Task: estimate the r2SCAN result for TiPtAl in P6_3/mmc, #194.
Answer: volume per atom 15.3 Å³/atom

Q: What does HSE06 give for ordered CaMnGe0.125Si0.875O4 in Cm, #8?
A: The formation enthalpy is -2.74 eV per atom.

Q: What does r²SCAN+rVV10 give for a GeSb4S7(0001) slab in P-3m1, #164?
A: The surface energy per unit area is 0.15 J m-2.

Task: estimate the PBEsol result for MnBe2Si in R3m, #160.
Answer: shear modulus of elasticity 103 GPa and elastic modulus 252 GPa

Task: estimate the r2SCAN result for SrCaLa8Si6O26 in P3.
Answer: magnetic moment 0.00 Bohr magnetons per atom

Task: estimate the r2SCAN result for a neutral O vacancy in La2CuO4 in Cmce (O-rich).
Answer: ΔEf 3.22 eV

Task: estimate the HSE06 result for AgCd2AlTe4 in I-42m, #121.
Answer: calculated VBM–CBM gap 1.82 eV

Task: estimate the r²SCAN+rVV10 result for Tl2Cu2SnS4 in Ibam, #72.
Answer: compression modulus 42 GPa

Task: estimate the r2SCAN result for TiCl in Fm-3m, #225.
Answer: calculated VBM–CBM gap 0.00 eV

Q: What does r2SCAN give for Mn14FeCo in P4/mmm?
A: The formation enthalpy is 0.02 eV per atom.

Task: estimate the r²SCAN+rVV10 result for Zr3GeO8 in I-42m, #121.
Answer: area fraction of {001} facets in the Wulff shape 10.1 %

As measured, Ti3AlC (Pm-3m) has a bulk modulus of 140.4 GPa (powder).
Q: What does r²SCAN+rVV10 give for P-Ti3AlC?
A: The compression modulus is 165 GPa.

Q: What does r2SCAN give for a filled skutterudite CaRu4As12(100) slab?
A: The surface energy per unit area is 0.97 J m-2.

Task: estimate the r²SCAN+rVV10 result for LaGaTe2 in R-3m, #166.
Answer: shear modulus of elasticity 20 GPa and elastic modulus 50 GPa

Task: estimate the r2SCAN result for Zn2Ta2O7 in C2/m, #12.
Answer: magnetic moment 0.00 Bohr magnetons per atom

Q: What does r2SCAN give for interstitial Be in ZnTi6N4 in Cmcm?
A: The E_bind (single Be interstitial) is -3.02 eV, the V(host + one Be atom) − V(host) is 8.6 Å3 and the change in the cell's net magnetic moment due to a single beryllium interstitial is 0.00 μ_B.